compound, symmetry, system, observed, functional, volume [Å³ per atom]
AgTaO3, Pm-3m, -, AgTaO3 (R3c): volume = 12.10 Å³/atom (diffraction), CHGNet 0.3.0 (machine-learned potential), 12.8
Ag3Al4, I4/mmm, -, -, GGA-PBEsol, 16.3
B2NSb, P3m1, at 2 GPa, -, rev-vdW-DF2, 12.4
Ag3AsS3, C2/c, -2% uniaxial strain along [001], unstrained Ag3AsS3 (C2/c): volume = 21.53 Å³/atom (diffraction), SevenNet-0 (machine-learned potential), 22.6
CoPtNi2Si4, Pm, -1% biaxial strain in the (001) plane, -, r2SCAN meta-GGA, 12.4
ordered W0.75Mo0.25SSe, P3m1, -, -, PBE+D3(BJ), 18.6
ordered CdSe0.4Te0.6, I-4m2, -, -, r²SCAN+rVV10, 32.2
Hf2Zr5N7, C2/m, C2/m order with 33% unlike pairs, -, GGA-PBE, 12.1
TiZr2N3, P-3m1, -, -, GGA-PBEsol, 11.0
double perovskite Cs2AgSbCl6, Fm-3m, -, "volume = 30.32 Å³/atom (213 K, diffraction)", GGA-PBE, 31.9
WAsBr, P-6m2, -, -, PBE+D3(BJ), 19.2
In3GaAl2Sb6, P3m1, -0.5% biaxial strain in the (11-20) plane, -, PET-OMat-S (machine-learned potential), 33.1
cubic CsPbF3, -, -, volume = 21.77 Å³/atom (diffraction), PET-MAD-S 1.6 (machine-learned potential), 22.5
rock-salt TaC, Fm-3m, -, volume = 11.04 Å³/atom (diffraction), rSCAN, 11.1
WN, P63/mmc, -, WN (P-6m2): volume = 10.23 Å³/atom (diffraction), GGA-PBE, 10.2
Hf3Ni2Si3, Cmcm, -0.8% biaxial strain in the (010) plane, unstrained Hf3Ni2Si3 (Cmcm): volume = 15.35 Å³/atom (diffraction), r2SCAN meta-GGA, 14.9